DFT results

| Crystal | Symmetry | Functional | Result | measured |
|---|---|---|---|---|
| monoclinic CdTe | C2, No. 5 | Stillinger-Weber (force field) | volume per atom 32.1 Å³ per atom | CdTe (F-43m): volume 34.01 Å³/atom (diffraction) |
| tetragonal La₂Mn₂O₃Te₂ | I4/mmm, No. 139 | r2SCAN | magnetization M 0.00 Bohr magnetons per atom | - |